DFT results

delta-TiN by DFT (LDA) => average volume per atom 9.1 Å³ per atom [measured: volume = 9.51 Å³/atom (diffraction)]
PbMgS<sub>2</sub> [#123] by LAK => average volume per atom 23.8 Å³ per atom